Computed values

PtNi3 intermetallic [#123], (110) surface, d_slab = 7.4 Å; PBEsol; E_surf: 2.41 J m⁻²
rock-salt sodium fluoride [#225], Na-site Ag, site fraction 1/16; PBE0; computed widest gap in the density of states around EF: 6.078 eV; computed ε(lowest unoccupied) − ε(highest occupied): 6.078 eV [lab value: undoped NaF (Fm-3m): band gap 11.5 eV]